crystal & space group & case & method & result & experiment \\
\hline
cubic MgS$_2$ & Pa$\bar{3}$, No. 205 & - & r2SCANh & calculated band gap 3.50 eV & - \\
monoclinic YWN$_3$ & C2/c, No. 15 & - & r2SCAN & formation energy -1.21 eV/atom & - \\
monoclinic TiNbO$_4$ & C2/c, No. 15 & - & r2SCAN+U & bulk modulus 175 GPa & - \\
orthorhombic CaNi$_2$PdO$_6$ & Cmmm, No. 65 & - & r2SCAN+U, with independent particles & film's extinction coefficient k at 365 nm 1.66; film's refractive index n at 365 nm 2.28 & - \\
Ti3CN & C2/m & (10-1) surface & r2SCAN & work function 3.65 eV & - \\
cubic NiP2 & Pa-3 & - & r2SCAN & calculated band gap 0.00 eV & NiP2 (monoclinic, C2/c): band gap 0.5 eV (polycrystal, thermal gap, extrapolated to 0 K, resistivity versus temperature) \\
orthorhombic NbO$_2$ (niobium(IV) oxide) & Pnma, No. 62 & - & r2SCAN & volume 12.7 Å³/atom & NbO2 (I41/a): volume 11.72 Å³/atom (diffraction) \\
WSBr & F-43m & - & r2SCAN+rVV10 & bulk modulus 70 GPa & - \\
trigonal TeS$_2$ (tellurium disulfide) & P$\bar{3}$m1, No. 164 & - & evGW0 from r2SCAN & least direct gap by evGW0 0.60 eV & - \\
tetragonal MgZn$_2$BeO$_4$ & I$\bar{4}$2m, No. 121 & - & r2SCAN & volume 10.3 Å³/atom & - \\
monoclinic LaRhWO$_6$ & C2/m, No. 12 & - & r2SCAN+U & magnetic moment 0.00 μB/atom & - \\
rhombohedral Fe$_8$Co$_7$Ni & R3m, No. 160 & - & r2SCAN & calculated band gap 0.00 eV & - \\